{"compound": "Mo3Te4", "space_group": "R-3", "method": "DFT (PBEsol)", "remark": "doubtful", "computed gap between filled and empty levels [eV]": 0.000}
{"compound": "Li2O", "space_group": "P42/mnm", "system": "(110) surface, 9.1 Å film", "method": "DFT (LDA)", "ionization potential [eV]": 3.52}
{"compound": "NiCo₂TiSi₂", "space_group": "P2₁/m", "system": "neutral missing Ni atom, 24-atom host supercell", "method": "hybrid DFT (HSE06)", "density of states within about 0.4 eV of the Fermi level [states/eV per atom]": 0.333}
{"compound": "BiSnIn₂Au₂", "space_group": "R3m", "system": "(112̄0) slab, 9.3 Å thick", "method": "r2SCAN+SOC", "work function [eV]": 4.28}
{"compound": "Pd₂BaGe", "space_group": "P6₃/mmc", "system": "(112̄0) slab, 8.8 Å thick", "method": "DFT (r2SCAN)", "remark": "doubtful", "density of states within about 0.2 eV of the Fermi level [states/eV per atom]": 0.814}
{"compound": "Ba₄AsSe₂", "space_group": "Cmcm", "system": "(010) slab, 15.1 Å thick", "method": "MACE-MPA-0 (machine-learned potential)", "surface energy [J/m²]": 0.38}
{"compound": "V₂Ni₂SrO₈", "space_group": "R3̄", "system": "neutral missing Ni atom, supercell size: 52 atoms, reference: pure elements", "method": "DFT (r2SCAN)", "formation energy [eV]": 4.05}
{"compound": "IrZrP", "space_group": "P6̄2m", "system": "(101̄0) slab, 11.0 Å thick", "method": "hybrid DFT (HSE06)", "remark": "doubtful: it includes the strain energy of another functional's geometry", "surface energy [J/m²]": 2.13}
{"compound": "Hf3TiSe4Te4", "space_group": "P3m1", "system": "neutral Hf-on-Te antisite (site 4 of 4), 36-atom cell, from the pure elements", "method": "PET-OMat-S (machine-learned potential)", "remark": "doubtful: it includes the strain energy of another functional's geometry", "formation energy [eV]": 2.94}
{"compound": "In₄S₃Se₃", "space_group": "Pm", "system": "Si replacing In (site 3 of 8), 1 of 16 replaced", "method": "HSE06+D3(BJ)", "computed widest gap near the Fermi level [eV]": 1.166, "computed gap between filled and empty levels [eV]": 0.000}
{"compound": "Sn₄Co", "space_group": "I4₁/acd", "method": "SevenNet-l3i5 (machine-learned potential)", "volume [Å³ per atom]": 22.7}
{"compound": "NbTa₃Ga₄O₁₆", "space_group": "C2", "method": "DFT (r2SCAN)", "mean electron effective mass [electron masses]": 1.14}
{"compound": "Co₄IrTi", "space_group": "F4̄3m", "method": "BEEF-vdW", "density of states within about 0.4 eV of the Fermi level [states/eV per atom]": 1.218, "spin polarisation near the Fermi level [%]": -57.35, "largest spin moment on one atom [μB]": 1.506}
{"compound": "Ga₃AlHf₈S₂", "space_group": "P1", "method": "DFT (r2SCAN)", "computed band gap [eV]": 0.00}
{"compound": "famatinite (Cu₃SbS₄)", "system": "Cd replacing Sb, 1 of 4 replaced", "method": "DFT (PBEsol)", "substitution energy [eV]": -0.29}
{"compound": "PtCuNi₂Co", "space_group": "C2", "method": "DFT (r2SCAN)", "density [g/cm³]": 12.15, "mean distance to the nearest neighbour [Å]": 2.517, "lattice constant a [Å]": 4.444, "lattice constant b [Å]": 12.78, "lattice constant c [Å]": 4.458, "β of the conventional cell [°]": 110.2}
{"compound": "GeSb₄STe₆", "space_group": "P3̄m1", "system": "Cd replacing Sb (next to 6 Te), 1 of 16 replaced", "method": "rVV10", "substitution energy [eV]": -0.07}
{"compound": "Zn₈S₃Te₅", "space_group": "Pm", "method": "DFT (PBEsol)", "computed widest gap near the Fermi level [eV]": 0.482, "computed gap between filled and empty levels [eV]": 0.482}
{"compound": "ZnMgO₂", "space_group": "P4̄2₁m", "system": "neutral antisite Zn on the Mg sublattice (site 2 of 2), 32-atom host supercell", "method": "r2SCAN+rVV10", "computed widest gap near the Fermi level [eV]": 2.238, "computed gap between filled and empty levels [eV]": 2.238, "expt.": "ZnMgO2 (alloy, P63mc): band gap 4.5 eV (film)"}
{"compound": "SrAu2In", "space_group": "P63/mmc", "method": "DFT (r2SCAN)", "density of states within about 0.4 eV of the Fermi level [states/eV per atom]": 0.441}
{"compound": "Zr₂YN₃", "space_group": "I4/mmm", "system": "(001) slab, 20.9 Å thick", "method": "DFT (PBEsol)", "density of states within about 0.2 eV of the Fermi level [states/eV per atom]": 0.232}
{"compound": "Al₄Ga₃P₂As₅", "space_group": "I4̄m2", "system": "Zn replacing Al (next to 2 As and 2 P), 1 of 8 replaced", "method": "hybrid DFT (HSE06)", "remark": "doubtful: it includes the strain energy of another functional's geometry", "substitution energy [eV]": 1.66}
{"compound": "SrBa₂SeO₆", "space_group": "Fm3̄m", "system": "Br replacing O, 1 of 24 replaced", "method": "MACE-MPA-0 (machine-learned potential)", "substitution energy [eV]": 2.97}
{"compound": "AlGa₃Ba", "system": "film with its surfaces parallel to the (100) planes, ≈11 Å thick, Al → Mg substitution at the outermost Al sites", "method": "DFT (PBEsol)", "mean distance to the nearest neighbour [Å]": 2.778, "height between the outermost atoms [Å]": 9.802, "distance from a replaced site to the nearest atom of the rest of the film [Å]": 2.728}
{"compound": "BiScS₂", "space_group": "C2/c", "method": "PET-OMat-S (machine-learned potential)", "bulk modulus [GPa]": 60}
{"compound": "Al₂CuAgTa₂", "space_group": "Pm", "system": "Sc replacing Ta (next to 2 Ag, 7 Al, 3 Cu and 4 Ta), 1 of 12 replaced", "method": "DFT (r2SCAN)", "lattice constant a [Å]": 5.068, "lattice constant b [Å]": 8.220, "lattice constant c [Å]": 5.122, "mean distance from the doped site to its 16 nearest neighbours [Å]": 3.038, "change in volume per atom [%]": 0.975}
{"compound": "AuPtFe₂", "space_group": "P4/mmm", "method": "PBEsol+SOC", "net magnetic moment [μB per atom]": 1.53}
{"compound": "Ag₈Ni", "space_group": "I4/mmm", "system": "neutral O at an interstitial site, 27-atom host supercell", "method": "HSE03", "net spin moment of the cell [μB]": 2.745, "largest spin moment on one atom [μB]": 1.017}
{"compound": "NiPd₃", "space_group": "C2/m", "system": "Fe replacing Pd (site 1 of 3), 1 of 24 replaced", "method": "DFT (PBEsol)", "substitution energy [eV]": -0.56}
{"compound": "Ir₃Mn", "space_group": "Pm3̄m", "system": "(111) slab, 4.4 Å thick", "method": "r2SCAN+SOC", "density of states within about 0.2 eV of the Fermi level [states/eV per atom]": 0.895, "largest spin moment on one atom [μB]": 4.010, "largest orbital moment on one atom, in size [μB]": 0.090}
{"compound": "Ta2NbAl2", "system": "(100) film, about 14 Å thick (on the ordered crystal's own axes), with In for the outermost Al", "method": "hybrid DFT (HSE06)", "computed band gap [eV]": 0.00}
{"compound": "GaIn₂Mg₃", "space_group": "Cmmm", "system": "(010) slab, 13.6 Å thick", "method": "DFT (PBEsol)", "work function [eV]": 3.88}